At the r2SCAN+D3 level, CeCu2Si2 [I4/mmm] shows a rigidity modulus μ of the isotropic aggregate of 81.8 GPa, a tensile modulus (isotropic) of 200 GPa, a ν$_{iso}$ of 0.221, an elastic stiffness coefficient c$_{11}$ of 226 GPa, an elastic stiffness coefficient c$_{12}$ of 50.1 GPa and an elastic stiffness coefficient c$_{13}$ of 79.0 GPa.
At the evGW0 level, Zn$_{2}$MoO$_{4}$(SeO$_{3}$) [P2$_{1}$] (on the r2SCAN structure) shows a calculated lowest direct bandgap of 6.68 eV.
At the rVV10 level, D8₈ Mn$_{5}$Si$_{3}$ (remark: in its own antiferromagnetic order) shows a magnetic moment of 0.0 μB/atom.
At the r2SCAN+rVV10 level, vulcanite CuTe [Pmmn] shows a unit-cell edge length a of 3.239 angstrom, a b of 3.970 angstrom and a c-axis length of 7.064 angstrom. Measurements on CuTe (Pmmn) find a = 3.154, b = 4.093, c = 6.962 Å (vulcanite, orthorhombic Pmmn, on the paper's own axes).
According to HISS, rhombohedral Sb$_{2}$Te$_{3}$ (on the r2SCAN+rVV10 structure) has a calculated band gap of 0.6 eV. When it is measured, the band gap is 0.3 eV (rhombohedral).
According to optB86b-vdW, PbCuAsS3 [Pmn21] has a ΔE$_{f}$ of -0.3 eV atom⁻¹.
According to PBE0, fluorite-type SrCl2 [Fm-3m] has a maximum phonon frequency at Γ with the non-analytical term correction of 225 cm⁻¹ and a longitudinal optical phonon frequency at the Γ point of 225 cm⁻¹. Experiment gives it a zone-centre LO phonon of 228 cm⁻¹ (fluorite, single crystal, infrared).
At the LAK level, EuSe$_{2}$ [I4/mcm] shows a ΔE$_{f}$ of -1.5 eV atom⁻¹.
According to DFT-HSE06, RbTbSe$_{2}$ [R-3m] has a V/N of 31 Å^3/atom. Experimentally, RbTbSe2 (R-3m) has a volume of 30.37 Å³/atom (153 K, diffraction).
At the DFT-HSE06 level, C15 LaIr$_{2}$ shows a V/N of 19 Å^3/atom. In experiments on it, the volume is 18.92 Å³/atom (diffraction).
According to r2SCAN+rVV10, BaIn$_{2}$O$_{4}$ [P2$_{1}$/c] has an atomisation energy per atom of 4.92 eV atom⁻¹.
According to r2SCAN+rVV10, KH$_{3}$Se$_{2}$O$_{6}$ [Pbcn] has a ΔE$_{f}$ of -1.1 eV atom⁻¹. Experimentally, it has a formation enthalpy of -1329.1 kJ/mol (polycrystal, 298.15 K, solution calorimetry).